{"formula": "potassium tetraselenoantimonate (K3SbSe4)", "sg": "R3c", "experiment": "a = 11.375, c = 13.596 Å (diffraction)", "xc": "DFT-PBE", "a-axis lattice constant [Å]": 11.78, "lattice constant c [Å]": 13.65, "density ρ [g/cm³]": 3.369, "average distance from each atom to its closest neighbor [Å]": 2.824}
{"formula": "InBAlN3", "sg": "P21", "xc": "DFT-PBEsol", "directionally averaged hole effective mass (harmonic mean) [m_e]": 0.945}
{"formula": "gallium aluminum oxide (GaAlO3)", "sg": "R3m", "xc": "DFT-PBE", "mean atomic volume [Å³/atom]": 10.0}
{"formula": "copper aluminum gallium selenide (Cu2AlGaSe4)", "sg": "P-3m1", "xc": "SevenNet-0 (machine-learned potential)", "bulk elastic modulus [GPa]": 63}
{"formula": "strontium aluminum zirconium oxide (SrAl2ZrO6)", "sg": "P4/mmm", "xc": "HSE06@PBE", "calculated smallest direct gap [eV]": 4.331}
{"formula": "CaFCl", "sg": "P63/mmc", "case": "+0.75% [1-100] uniaxial strain", "xc": "PET-OMAD-S (machine-learned potential)", "E_strain [meV per atom]": 0.204, "uniaxial tensile stress (negative in compression) [GPa]": 0.462}
{"formula": "Co3In2Te2", "sg": "R-3m", "case": "no spin", "xc": "DFT-PBE", "density of states within about 0.4 eV of the Fermi energy [states/eV per atom]": 1.010}
{"formula": "calcium zirconium ruthenium oxide (Ca2ZrRuO6)", "sg": "C2/m", "xc": "WC", "density of states within about 0.2 eV of the Fermi energy [states/eV per atom]": 0.301, "spin polarization near the Fermi level [%]": -99.55, "largest single-site spin moment (m_max) [Bohr magnetons]": 1.353}
{"formula": "Hg3S2Se", "sg": "P3m1", "xc": "Stillinger-Weber (force field)", "lowest optical-branch frequency at the BZ center (negative for an imaginary mode) [cm-1]": 42.10}
{"formula": "manganese cobalt boride (MnCoB2)", "sg": "Pmn21", "case": "-0.8% [100] uniaxial strain", "xc": "DFT-PBE", "mean atomic volume [Å³/atom]": 8.0}
{"formula": "nickel monosilicide (NiSi)", "sg": "F-43m", "case": "at p = 12 GPa", "xc": "DFT-PBE", "density of states within about 0.2 eV of the Fermi energy [states/eV per atom]": 0.438, "⟨vF⟩ [10⁵ m/s]": 9.028}
{"formula": "Fe3Co2Cu7 intermetallic", "sg": "P-4m2", "case": "at p = 4 GPa", "xc": "DFT-PBE", "calculated E_gap [eV]": 0.00}
{"formula": "gallium aluminum arsenide (GaAl5As6)", "sg": "Pmm2", "case": "+3% equibiaxial strain in (001), other strain components zero", "xc": "PET-OMat-S+D3(BJ) (machine-learned potential)", "E_strain [meV per atom]": 19.53, "average in-plane stress (σxx + σyy)/2 (tensile > 0) [GPa]": 4.293}
{"formula": "MnSnBi intermetallic", "sg": "Fmmm", "xc": "DFT (LDA)", "mean atomic volume [Å³/atom]": 21.0}
{"formula": "gallium lead silicide (Ga4PbSi)", "sg": "R3m", "case": "+2% [0001] uniaxial strain, lateral dimensions fixed", "xc": "DFT-PBEsol", "calculated E_gap [eV]": 0.00}
{"formula": "PbMnSe2", "sg": "I41/amd", "xc": "DFT (LDA)", "largest single-site spin moment (m_max) [Bohr magnetons]": 4.081}
{"formula": "NbWS3Se", "sg": "P3m1", "xc": "PBE+D3(BJ)", "formation enthalpy [eV/atom]": -0.96}
{"formula": "TiMoCN", "sg": "Cm", "case": "(001)-plane biaxial strain: -3.6%", "xc": "DFT-PBEsol", "mean atomic volume [Å³/atom]": 10.1}
{"formula": "Sn4S5Se2Te", "sg": "Cm", "case": "(001)-plane biaxial strain: +1.5%", "xc": "DFT (r2SCAN)", "E_strain [meV per atom]": 3.290, "average in-plane stress (σxx + σyy)/2 (tensile > 0) [GPa]": 1.373}
{"formula": "indium mercury oxide (In3Hg5O4)", "sg": "C2/m", "case": "at p = 5 GPa", "xc": "SevenNet-l3i5 (machine-learned potential)", "mean atomic volume [Å³/atom]": 18.6}
{"formula": "PbGeO2", "sg": "Cm", "xc": "DFT (r2SCAN)", "remark": "doubtful", "me* [m_e]": 0.49}
{"formula": "TaMoPt2", "sg": "Pmm2", "xc": "r2SCAN+SOC", "density of states within about 0.2 eV of the Fermi energy [states/eV per atom]": 0.448, "⟨vF⟩ [10⁵ m/s]": 5.240}
{"formula": "indium gallium aluminum oxide (InGaAl2O6)", "sg": "R3", "xc": "DFT (r2SCAN)", "remark": "doubtful", "directionally averaged hole effective mass (harmonic mean) [m_e]": 1.806}
{"formula": "Li9P2N", "sg": "R-3m", "case": "(10-10)-plane biaxial strain: +3%", "xc": "optB86b-vdW", "directionally averaged hole effective mass (harmonic mean) [m_e]": 0.944}